Calculated properties

Task: estimate the DFT (PBEsol) result for Rb₅AuI₄ (space group I4/mmm) (remark: without LO-TO splitting).
Answer: highest Γ-point phonon frequency 90 cm⁻¹

Q: What does HSE12 give for cobalt (space group Pm3̄n) (remark: doubtful: the run may have ended in a false, metastable or unconverged electronic or spin state; without LO-TO splitting)?
A: The highest Γ-point phonon frequency is 475 cm⁻¹.

Q: What does DFT (r2SCAN) give for NiAs-type niobium monosulfide (ε_biax = +3% in the (101̄0) plane, all other strains zero) (remark: without LO-TO splitting)?
A: The highest Γ-point phonon frequency is 330 cm⁻¹.

Q: What does DFT (PBEsol) give for nickel monoaluminide (space group P6/mmm) (remark: without LO-TO splitting)?
A: The highest Γ-point phonon frequency is 399 cm⁻¹.

Q: What does DFT (r2SCAN) give for Sc₅Al₂N₇ (space group R3̄m) (+1% equibiaxial strain in (0001)) (remark: without LO-TO splitting)?
A: The highest Γ-point phonon frequency is 724 cm⁻¹.

Task: estimate the DFT (r2SCAN) result for In3Al3Sb2As4 (space group P3m1) (-3% biaxial strain in the (11-20) plane, other dimensions held) (remark: without LO-TO splitting).
Answer: highest Γ-point phonon frequency 395 cm⁻¹

Q: What does r2SCAN+rVV10 give for Pb₂S₃ (space group C2/m) (remark: without LO-TO splitting)?
A: The highest Γ-point phonon frequency is 474 cm⁻¹.

In experiments on SO2 (Aea2) at ambient pressure, the highest zone-centre phonon is 1322 cm⁻¹ (infrared absorption).
Q: What does rVV10 give for sulfur dioxide (space group P2₁2₁2₁) (at 4 gigapascals) (remark: without LO-TO splitting)?
A: The highest Γ-point phonon frequency is 1227 cm⁻¹.